At the PET-OMAD-S (machine-learned potential) level, a neutral C vacancy in Ti2CN (P-1) (32-atom cell, from the pure elements) shows a defect formation enthalpy ΔHf of 1.13 eV. According to PBE+D3(BJ), a sheet of 2H-niobium(IV) sulfide (2 layers) has an electronic DOS in a window of about ±0.2 eV centered on the Fermi energy of 0.853 states/eV per atom. According to PET-OMat-S (machine-learned potential), a neutral N vacancy (next to 5 Hf and 1 Zr) in Hf3ZrC2N2 (Pm) (32-atom cell, from the pure elements) has a defect formation enthalpy ΔHf of 3.44 eV. At the DFT (PBEsol) level, rubidium nickel trichloride (P6_3/mmc) (remark: not the ground state) shows a maximum atom-resolved spin moment of 1.440 Bohr magnetons. Experimentally, RbNiCl3 (P63/mmc) has an ordered moment of 1.3 μB (for Ni, extrapolated to 0 K, neutron diffraction). According to DFT (PBEsol), silicon dicarbide (P-3m1) has an a-axis lattice constant of 2.914 Å, a unit-cell parameter c of 7.423 Å, a volumetric mass density of 3.170 g/cm³, an average nearest-neighbor distance of 1.631 Å and a minimum nearest-neighbour distance of 1.531 Å. According to DFT (PBE), the (110) surface of RuPtAuCu (Pmm2) (4.5 Å film) has a work function Φ of 5.18 eV. At the DFT (r2SCAN) level, a (100) slab of AgCuAl2 (Imm2) (7.3 Å film) (remark: doubtful) shows an electronic DOS in a window of about ±0.2 eV centered on the Fermi energy of 0.220 states/eV per atom. At the HSE03 level, a neutral H interstitial in InGaSe2 (P-3m1) (32-atom cell) (remark: doubtful) shows a calculated largest energy gap near the Fermi level of 0.652 eV, a total spin moment per cell of 0.000 Bohr magnetons and a maximum atom-resolved spin moment of 0.000 Bohr magnetons. According to DFT (r2SCAN), Mg4Ni3 (C2/m) has a minimum nearest-neighbour distance of 2.304 Å. According to DFT (PBE), a neutral Al-on-In antisite in ordered In0.5Al0.5N (I-42d) (32-atom cell, from the pure elements) has a defect formation enthalpy ΔHf of -2.44 eV. According to rev-vdW-DF2, a sheet of SnO2 (P63mc) (2 layers) has a me* of 0.30 m0. According to BLYP, a (10-10) slab of Cu5Zn (P-3m1) (8.8 Å film) has a work function Φ of 4.05 eV. According to hybrid DFT (HSE06), a sheet of BiSbSeTe2 (P2/m) (1 layer) has a calculated band gap of 1.11 eV. At the DFT (PBE) level, the (001) surface of NiCu2 (I4/mmm) (10.6 Å film) (remark: doubtful: it includes the strain energy of another functional's geometry) shows a surface energy of 1.46 J/m². At the SevenNet-0 (machine-learned potential) level, Co3Al8 (C2/m) shows a formation energy per atom of -0.33 eV/atom. According to PET-OMat-S (machine-learned potential), a (010) slab of GeSiN2O (Cm) (8.9 Å film) has a surface energy of 1.80 J/m². According to DFT (PBE), a neutral Sc vacancy in scandium orthoniobate (Pmc2_1) (24-atom cell) has a total spin moment per cell of 3 Bohr magnetons and a maximum atom-resolved spin moment of 0.476 Bohr magnetons. According to PBE+D2, MgSn3O4 (Pmm2) has a reciprocal of the direction-averaged inverse hole effective mass of 0.656 m0. At the DFT (r2SCAN) level, the (010) surface of Al4P3As (Cm) (3.9 Å film) shows a surface energy of 0.79 J/m². At the PET-OMat-S+D3(BJ) (machine-learned potential) level, Ga2Al2P3As (Pm) shows a formation energy per atom of -0.45 eV/atom. At the Tersoff (force field) level, a (010) slab of CSi7 (Cm) (9.1 Å film) shows a surface energy of 1.14 J/m². At the DFT (LDA) level, L12 AuCu3 (Pm-3m) shows a formation energy per atom of -0.02 eV/atom. In the lab, it shows a formation enthalpy of -29 kJ/mol (320 K). According to DFT (PBEsol), a neutral Hf-on-Si antisite (site 1 of 2) in HfZrSi2O8 (I-4m2) (36-atom cell, from the pure elements) (remark: doubtful) has a defect formation enthalpy ΔHf of 1.18 eV. At the SCAN level, a (001) slab of titanium(III) nitride (12.7 Å film) shows an electronic DOS in a window of about ±0.2 eV centered on the Fermi energy of 0.358 states/eV per atom. According to DFT (PBE), FeMoAs2 (Pmn21) has an electronic DOS in a window of about ±0.2 eV centered on the Fermi energy of 0.583 states/eV per atom, a spin polarization near EF of -56.08 % and a maximum atom-resolved spin moment of 1.933 Bohr magnetons. According to DFT (PBE), ZrRuV (P-62m) has a volume per atom of 16.9 Å^3/atom. According to r2SCAN+rVV10, a neutral W vacancy (site 1 of 2) in W2Mo2S5Se3 (P3m1) (36-atom cell) (remark: doubtful: the moment doesn't fit the electron count, so bands are partly filled on this k-mesh) has a total spin moment per cell of 0.922 Bohr magnetons and a maximum atom-resolved spin moment of 0.104 Bohr magnetons. At the HSE06@PBE level, a sheet of orthorhombic thallium monoiodide (3 layers) shows an electron affinity χ of 2.76 eV. In experiments on TlI (Cmcm), the electron affinity is 3 eV. According to rVV10, a sheet of LiSbO2 (P4mm) (2 layers) (remark: doubtful) has a VBM depth below vacuum of 4.83 eV. According to DFT (PBE), a sheet of Zr2S2SeTe has an electron affinity χ of 4.96 eV. At the DFT (PBEsol) level, a (11-20) slab of rhombohedral elemental antimony (R-3m) (15.1 Å film) shows a work function Φ of 4.40 eV. Measurements on Sb (R-3m) find a work function of 4.47 eV. According to r2SCAN+rVV10, a (11-20) slab of α-molybdenum diboride (10.6 Å film) has a work function Φ of 5.37 eV.